First-principles data

| compound | symmetry | method | remark | result | observed |
|---|---|---|---|---|---|
| CaHf(AsO4)2 | I-4m2 | r²SCAN shifted to the HSE06 gap | - | index of refraction at 589 nm for light polarized perpendicular to the c-axis 1.82; index of refraction along c at a wavelength of 589 nm 1.94 | - |
| LaCo2Ge2 | I4/mmm | DFT-r2SCAN | metallic, and in good metals electrons carry most of the heat | electron thermal conductivity ke at 300 K (WF law) 37 W/m-K; ratio of bulk modulus to shear modulus 1.62; compressional wave velocity 4.98 km s⁻¹; transverse elastic wave velocity vt 2.90 km s⁻¹; average sound speed v_avg 3.21 km s⁻¹; Debye temperature 370 K; theoretical minimum κL 0.89 W/m-K | Debye temperature 370 K (single crystal, calorimetric, relaxation calorimetry) |
| Zr2CdIn | Cmmm | DFT-r2SCAN | - | average interband ε₂ between 800 and 2500 nm 26 | - |
| Gd2Zn2SbAsO2 | P4mm | DFT-r2SCAN | - | E_f -1.91 eV atom⁻¹ | - |